Calculated properties

* Rh4Pt5 (space group #139): mBEEF mean atomic volume 14 Å3/atom
* CsCdTlCl6 (space group #149): DFT-HSE06 mean atomic volume 35 Å3/atom
* UCoSn (space group #189): MACE-MPA-0 (machine-learned potential) mean atomic volume 19 Å3/atom
* CeCoGe3 (space group #107): DFT-PBEsol mean atomic volume 17 Å3/atom; vs observed: volume = 18.34 Å³/atom (diffraction)
* HfAuAg (space group P4/nmm): PET-OMAD-S (machine-learned potential) mean atomic volume 18 Å3/atom
* cobalt monogermanide (CoGe) (space group #166): DFT-r2SCAN mean atomic volume 12 Å3/atom
* Ta2NbP (space group #63): PET-OMAD-S (machine-learned potential) mean atomic volume 16 Å3/atom
* Be3HgS4 (space group #215): DFT-r2SCAN mean atomic volume 17 Å3/atom